Computed values

LDA predicts that a neutral sulfur vacancy defect in a sheet of NbS2 (niobium disulfide) (36-site supercell) has an out-of-plane distance between the outermost atoms of 3.339 Å, an average outward breathing displacement of the defect's nearest neighbours of 0.419 Å and a displacement d_max of the most displaced host atom of 0.434 Å.
r2SCAN predicts that Y3Sc3FeP2 (Amm2) has a DOS near E_F (about ±0.4 eV) of 0.924 states/eV per atom.
r²SCAN+SOC gives a (100)-oriented surface of intermetallic Sr3Hg2 (P4/mbm) (film 9.1 angstroms in thickness) (remark: doubtful: it includes the strain energy of another functional's geometry) a surface energy σ of 0.55 J/m².
CHGNet 0.3.0 (machine-learned potential) gives a (11-20)-oriented surface of HfTaN2 (hafnium tantalum nitride) (P-6m2) (film 9.0 angstroms in thickness) a surface energy σ of 1.08 J/m².
revPBE+D3(BJ) gives a bromine-for-iodine substitution in CsCl-type potassium iodide (1-in-16 replacement) a substitution energy of -0.29 eV.
LDA gives a zinc-for-gallium substitution in Al3GaPAs3 (R3m) (1-in-4 replacement) (remark: doubtful: it includes the strain energy of another functional's geometry) a substitution energy of 1.22 eV.
revPBE gives the (11-20) surface of GaAlBAs3 (P3m1) (3.8 Å film) a conduction band minimum below the vacuum level of 3.73 eV.
HSE06@PBE predicts that a sheet of In2GaSe3 (indium gallium selenide) (Cm) (1 layer thick) (remark: doubtful) has an ionization potential of 6.29 eV.
PBEsol gives the (111) surface of Pt (Fm-3m) (11.5 Å film) (remark: doubtful: it includes the strain energy of another functional's geometry) a surface energy σ of 1.92 J/m². When Pt (Fm-3m) is measured, the mean surface energy is 2.28 J/m² (solid at melting point).
PBE predicts that the (110) surface of zinc-blende AlP (F-43m) (5.8 Å film) (remark: doubtful: it includes the strain energy of another functional's geometry) has a surface energy σ of 0.96 J/m².
PBEsol gives ZnP2 (zinc diphosphide) (I4122) a mean atomic volume of 18.0 Å³/atom. As measured, ZnP2 (P43212) has a volume of 19.82 Å³/atom (diffraction).
WC predicts that a chlorine-for-tellurium substitution (6-fold site) in a sheet of GeIn2Te4 (dopant: Cl, 6.25%) has a DOS near E_F (about ±0.4 eV) of 0.241 states/eV per atom.